Calculated properties

Compound & Space group & Theory & K$_{0}$ [GPa] & experimental value \\
\hline
InBP$_{2}$ & P$\bar{4}$m2, no. 115 & MACE-MPA-0 (machine-learned potential) & 80 & - \\
RhCo3 & Pmm2 & MACE-MPA-0 (machine-learned potential) & 210 & - \\
Zn$_{2}$PI & R3m, no. 160 & PBEsol & 32 & - \\
ordered In$_{0.25}$Ga$_{0.75}$Te & P3m1, no. 156 & PET-MAD-S 1.6+D3(BJ) (machine-learned potential) & 25 & - \\
CuCoSi$_{2}$ & Pmc2$_{1}$, no. 26 & MACE-MPA-0 (machine-learned potential) & 141 & - \\
SnBaS$_{2}$ & R$\bar{3}$m, no. 166 & PBEsol & 53 & - \\
B1 HfN & - & SevenNet-0 (machine-learned potential) & 280 & bulk modulus 306 GPa (rock salt, from single-crystal elastic constants) \\
TiMnO4 & Cmmm & PBE & 221 & - \\
CsCl-type LiAg & Pm$\bar{3}$m, no. 221 & MACE-MPA-0 (machine-learned potential) & 40 & - \\
Ti2SiGeO8 & Imm2 & rigid-ion Morse (force field) & 253 & - \\
AlScO$_{3}$ & R3c, no. 161 & PET-OMat-S (machine-learned potential) & 178 & AlScO3 (Pnma): bulk modulus 218 GPa (isothermal equation of state from diffraction to 5.2 GPa) \\
AlCuNi & F$\bar{4}$3m, no. 216 & PET-OMat-S (machine-learned potential) & 114 & - \\